Simulation summary

LiSbSe₂ (space group I4₁/amd) / DFT-PBEsol / volume 22.4 Å³/atom
Mo₃S₂Se₂Te₂ (space group Cm) / r²SCAN+rVV10 / volume 21.3 Å³/atom
Fe₃LaTa₂ (space group P4/mmm) / DFT-r2SCAN / volume 16.0 Å³/atom
Cs₂I₃K (space group P3̄m1) / DFT-r2SCAN / volume 53.9 Å³/atom
NiAu2Zn (space group P4mm) / PET-OMat-S (machine-learned potential) / volume 15.1 Å³/atom
ScAsSe (space group Pnma) / PET-OMAD-S (machine-learned potential) / volume 19.0 Å³/atom
BSe (boron monoselenide) (space group R3̄m) / DFT (LDA) / volume 15.6 Å³/atom
TlNbOBr4 (space group C2) / rVV10 / volume 27.5 Å³/atom
SnSi4Ge4C (space group Cm) / GFN1-xTB (tight binding) / volume 20.7 Å³/atom
ordered ZrNBr₀.₅I₀.₅ (space group Pmm2) / MACE-MPA-0+D3(BJ) (machine-learned potential) / volume 22.8 Å³/atom
AgNi₄PtRh₃ (space group Cm) / DFT-r2SCAN / volume 13.2 Å³/atom
ordered Cs₀.₅Rb₀.₅K₂OCl (space group P4/m) / DFT-PBEsol / volume 28.4 Å³/atom
Co₂Ga₄Ru (space group I4/mmm) / DFT-r2SCAN / volume 13.7 Å³/atom
AgBr₆MnSnTl (space group R3) / DFT-PBEsol / volume 29.8 Å³/atom
Ag2SiSe3 (space group Cmc21) / DFT-r2SCAN / volume 24.7 Å³/atom
NbCo4Ag (space group F-43m) / DFT-PBEsol / volume 12.1 Å³/atom
Ta3TiMo2Pt2 (space group I4mm) / EAM (force field) / volume 16.9 Å³/atom
C₂N₃Ti₃Zr₂ (space group C2/m) / MACE-MPA-0 (machine-learned potential) / volume 11.0 Å³/atom
ordered LiTa₁.₇₅Nb₁.₂₅O₈ (space group P1) / SevenNet-0+D3(BJ) (machine-learned potential) / volume 11.6 Å³/atom
NbTaTe₈VW (space group Cm) / r²SCAN+rVV10 / volume 26.8 Å³/atom
AsPS₃Sb₄Te (space group Cm) / HSE06+D3 / volume 25.3 Å³/atom
PbGe₄O₉ (lead tetragermanate) (space group P6̄c2) / DFT-r2SCAN / volume 13.8 Å³/atom [experiment: PbGe4O9 (C2): volume 12.59 Å³/atom (diffraction)]
La2Ru4AlIn3B2 (space group I4mm) / OFR2 / volume 18.0 Å³/atom
SrI₂ (strontium diiodide) (space group R3̄m) / MACE-MPA-0+D3(BJ) (machine-learned potential) / volume 44.9 Å³/atom [experiment: SrI2 (Pbca): volume 41.18 Å³/atom (diffraction)]
ordered Ba₀.₈Ca₀.₂Te (space group R3̄m) / DFT-HSE06 / volume 41.3 Å³/atom
Co₂InY₂ (space group P4/mbm) / HISS (remark: doubtful: it relaxed to a cell whose proportions differ from the given one's by over 8%) / volume 21.9 Å³/atom
Ba₂InPt₂ (space group C2/c) / DFT-PBEsol / volume 26.5 Å³/atom
FHZr₂ (space group P4̄m2) / DFT-PBEsol / volume 14.1 Å³/atom
Re₄Si₂Y (space group P4₂/mnm) / DFT-r2SCAN / volume 16.0 Å³/atom
AlAu₃NiPd₃ (space group C2/c) / DFT-PBEsol / volume 14.8 Å³/atom
ordered Mg₀.₅Cd₀.₅S (space group Cm) / DFT-r2SCAN / volume 23.9 Å³/atom
AlNiTi₂ (space group I4/mmm) / MEAM (force field) / volume 14.5 Å³/atom